Simulation summary

| compound | method | atomic volume [Å^3/atom] | expt. |
|---|---|---|---|
| famatinite-type Cu₃SbSe₄ | GGA-PBEsol | 22.1 | volume 22.59 Å³/atom (diffraction) |